When the (11-20) surface of SrSnS3 (space group R-3) (6.8 Å film) is calculated with r2SCAN, the ionisation energy is 6.0 eV. We ran LDA on a sheet of NiCl2 (space group P63mc) (1 layer) and found that its ionisation energy is 6.6 eV. We ran LDA on the (100) surface of Cd4HgS3Se2 (space group Imm2) (8.4 Å film) and found that its ionisation energy is 5.8 eV. When a two-dimensional crystal of AsP (space group C2/m, #12) (3-layer stack) is calculated with mBEEF, the ionisation energy is 5.2 eV. We ran vdW-DF3-opt1 on the (100) face of Cs2PtH4 (space group P4_2/mnm, #136) (6.1 Å thick film) and found that its ionisation energy is 4.3 eV. When the (100) face of stannite-type Cu2HgGeTe4 (6.1 Å thick film) is calculated with HSEsol+SOC, the ionisation energy is 5.4 eV. We ran HISS on the (100) surface of HgGeSe (space group Pmn21) (11.6 Å film) and found that its ionisation energy is 4.9 eV. We ran HISS on the (100) face of ordered Mg0.5Zn0.5O (space group P4/nmm, #129) (9.0 Å thick film) and found that its ionisation energy is 6.0 eV. We ran optB88-vdW on the (111) face of cubic CeO2 (6.2 Å thick film) and found that its ionisation energy is 6.4 eV. In the lab, CeO2 (Fm-3m) shows an ionisation energy of 7.7 eV (film, (111) face, photoelectron spectroscopy). When the (100) face of InGa3Al2P6 (space group C2, #5) (17.6 Å thick film) is calculated with r2SCAN+D3(BJ)-ATM, the ionisation energy is 5.7 eV. We ran r2SCAN+rVV10 on the (110) face of Ta2SnO6 (space group C2/m, #12) (10.6 Å thick film) and found that its ionisation energy is 7.2 eV. We ran sX-LDA on a slab cut parallel to the (100) plane of BaZrN2 (~10 Å thick) and found that its ionisation energy is 3.2 eV. We ran AM05 on the (11-20) face of ordered Hg0.2Zn0.8Se0.4Te0.6 (space group R3m, #160) (6.3 Å thick film) and found that its ionisation energy is 5.2 eV. We ran r2SCAN on the (001) face of MgSe2 (space group C2/m, #12) (9.7 Å thick film) and found that its ionisation energy is 5.5 eV. When the (010) surface of TaSiC2 (space group Cm) (6.5 Å film) is calculated with HSEsol, the ionisation energy is 4.3 eV. When the (100) face of BaSr2O3 (space group Immm, #71) (5.5 Å thick film) is calculated with HISS, the ionisation energy is 3.7 eV. We ran HISS on the (110) face of Ba3ZnN2O (space group P4/mmm, #123) (8.6 Å thick film) and found that its ionisation energy is 3.0 eV. When the (100) face of NaLi2AgI4 (space group I-42m, #121) (16.5 Å thick film) is calculated with r2SCAN, the ionisation energy is 6.2 eV. We ran r2SCAN on the (11-20) surface of Cd2ZnS2Te (space group P3m1) (8.3 Å film) and found that its ionisation energy is 5.7 eV. When the (101) face of Ra2TeH2 (space group I4/mmm, #139) (12.7 Å thick film) is calculated with TASK, the ionisation energy is 2.3 eV. When a two-dimensional crystal of ScTeI (space group Pmmn, #59) (2-layer stack) is calculated with r2SCAN+D3(BJ), the ionisation energy is 5.5 eV. When a two-dimensional crystal of ZrSe2 (space group R-3m, #166) (3-layer stack) is calculated with HSE06+D3, the ionisation energy is 6.1 eV. Measurements on ZrSe2 (P-3m1) find an ionisation energy of 6.12 eV (single crystal, (001) face, photoemission). When the (001) face of Cu2ZrSSeTe (space group C2/m, #12) (21.1 Å thick film) is calculated with PBEsol, the ionisation energy is 4.2 eV. When a slab cut parallel to the (010) plane of PbS2 (~10 Å thick) is calculated with PBEsol, the ionisation energy is 4.2 eV.